Calculated properties

When C (Fd-3m) is measured, the volume is 5.67 Å³/atom (diffraction). Within PBE, C in Cmcm is found to have a V/N of 6 Å^3/atom. GaAlP₂ in P-4m2 (+1.5% uniaxial strain parallel to [001]) was studied in GFN1-xTB (tight binding), where its V/N equals 22 Å^3/atom. Within MACE-MPA-0+D3(BJ) (machine-learned potential), InGa₂AlSe₆ in Cm (remark: doubtful: it relaxed to a cell whose proportions differ from the given one's by over 8%) is found to have a formation energy from the elements of -0.6 eV/atom. KCuO in I4/mmm was studied in BLYP+U, where its theoretical direct gap Eg,dir equals 1.923 eV. Within LDA+SOC, CaZnSeTe in P3m1 (remark: doubtful) is found to have an orientationally averaged effective hole mass (harmonic average) of 0.194 m_0. Within MACE-MPA-0+D3(BJ) (machine-learned potential), GeC₂O₆ in C2 (remark: without LO-TO splitting) is found to have a top zone-centre optical mode of 1075 cm-1. LiLu₂ZnIn₂ in P-6m2 was studied in PBE, where its D_calc equals 8.110 g/cm3, its ⟨dNN⟩ equals 2.889 Å, its lattice constant a equals 4.719 Å, its c-axis length equals 6.920 Å and its average distance from the Lu site to its 14 nearest neighbors equals 3.261 Å. Mg2TiGeO6 in R3 (-1.6% uniaxial strain along [0001]) was studied in SCAN, where its theoretical band-gap energy equals 3.7 eV.